First-principles data

CsRbLi2Te2 (P4mm) / r²SCAN / volume: 34.3 Å³ per atom
Ba2MgCaSe4 (P2/m) / r²SCAN+D3(BJ) / energy of formation: -2.07 eV per atom
Ni5Pb (Cmmm) / rev-vdW-DF2 / calculated band gap: 0.00 eV
La2Ge2Se (R-3m) / PET-OMAD-S (machine-learned potential) / energy of formation: -1.24 eV per atom
Pt3CuAl2 (P3m1) / GGA-PBEsol / lowest optical phonon at the zone centre (negative if imaginary): 34.39 cm⁻¹
Mg2RuGa3 (R-3m), -2% biaxial strain in the (0001) plane / r²SCAN+D3(BJ)+SOC / density of states within about 0.2 eV of the Fermi level: 0.339 states/eV per atom / energy relative to the unstrained cell: 8.285 meV/atom / mean in-plane stress, positive in tension: -4.350 GPa
orthorhombic Li2GeSSe2 (Imm2) / PET-OMat-S (machine-learned potential) (remark: without LO-TO splitting) / top optical phonon: 350 cm⁻¹
Zr3CuAu2Ga3Sn3 (P-1) / WC / density of states within about 0.4 eV of the Fermi level: 0.420 states/eV per atom
trigonal LaScNi2Sn2 intermetallic (P-3m1), at 3 GPa / DFT-LDA / volume: 19.2 Å³ per atom
monoclinic LiSbO2 (C2/c) / r²SCAN / static permittivity: 8.3
hexagonal tantalum molybdenum aluminum boride (TaMo2AlB8) (P6/mmm) / AM05 / energy of formation: -0.39 eV per atom
tetragonal Hf3Cu intermetallic (P4/mmm), on the lattice of Hf3Pd / GGA-PBEsol (remark: without LO-TO splitting) / top optical phonon: 154 cm⁻¹
CuInSn (P4/nmm) / PET-OMat-S (machine-learned potential) / volume: 22.2 Å³ per atom
dreyerite (bismuth vanadate), +1.5% biaxial strain in the (001) plane / GGA-PBEsol / volume: 14.5 Å³ per atom [expt.: unstrained BiVO4 (I41/amd): volume 14.63 Å³/atom (diffraction)]
monoclinic rubidium aluminum telluride (RbAlTe2) (C2/c) / DFT-LDA (remark: without LO-TO splitting) / top optical phonon: 354 cm⁻¹
orthorhombic Ga4N3As (Pmm2) / TPSS / density of states within about 0.2 eV of the Fermi level: 0.076 states/eV per atom
orthorhombic niobium tungsten silicide (Nb2WSi6) (C222), on the lattice of V2WSi6 / PBEsol+DMFT / largest lasting moment of a d shell in the paramagnet: 0.062 μB / largest instantaneous moment of a d shell: 1.696 μB / mass enhancement of the quasiparticles: 1.043
trigonal thallium iridium telluride (TlIrTe2) (P-3m1) / HISS / calculated band gap: 0.00 eV
luzonite-type In0.25Ga0.75N, +2% uniaxial strain along [110] / DFT-LDA / calculated band gap: 1.02 eV [expt.: In0.25Ga0.75N (alloy, wurtzite, P63mc): band gap 2.71 eV (film, spectroscopic ellipsometry)]
Mg2Ge2As3P (C2) / r²SCAN / longitudinal speed of sound in a polycrystal: 5.183 km/s / transverse speed of sound in a polycrystal: 2.826 km/s / elastic Debye temperature: 325.6 K
orthorhombic Co9AlGa2 intermetallic (Immm) / r²SCAN / energy of formation: -0.16 eV per atom
hexagonal yttrium gold boride (YAu3B2) (P6/mmm) / GGA-PBEsol / density of states within about 0.2 eV of the Fermi level: 0.536 states/eV per atom / shear modulus (Hill average): 52.29 GPa / Young's modulus (Hill average): 141.9 GPa / elastic constant C11: 214.7 GPa / elastic constant C12: 132.3 GPa / elastic constant C13: 138.8 GPa
rhombohedral ordered In0.5Al0.5Sb (R3m) / MS1 / energy relative to the P-4m2 structure: 4.18 meV/atom
hexagonal tantalum tungsten vanadium phosphide (Ta2WVP4) (P-6m2) / r²SCAN / volume: 14.8 Å³ per atom
Cd2Zn3O5 (Imm2) / PET-OMAD-S (machine-learned potential) / volume: 13.3 Å³ per atom
monoclinic NbNi4Ga intermetallic (C2/m), +1% biaxial strain in the (010) plane / SevenNet-0 (machine-learned potential) (remark: without LO-TO splitting) / top optical phonon: 245 cm⁻¹
Sb2S2Se (R-3m), at 1 GPa / SevenNet-0+D3(BJ) (machine-learned potential) / volume: 23.5 Å³ per atom
cubic MgNbIrZn intermetallic (F-43m) / optPBE-vdW / lowest optical phonon at the zone centre (negative if imaginary): 110.4 cm⁻¹
monoclinic barium arsenide (BaAs2) (P2_1/m) / HSE / volume: 29.0 Å³ per atom [expt.: BaAs2 (Pc): volume 28.99 Å³/atom (diffraction)]
cubic AgSn2 intermetallic (Fm-3m), +0.8% biaxial strain in the (111) plane / r²SCAN / volume: 25.4 Å³ per atom
Zn2Cd2OTe3 (C2) / MACE-MPA-0 (machine-learned potential) / energy of formation: -0.63 eV per atom
hexagonal IrGa2 intermetallic (P-62m) / HSE / density of states within about 0.2 eV of the Fermi level: 0.193 states/eV per atom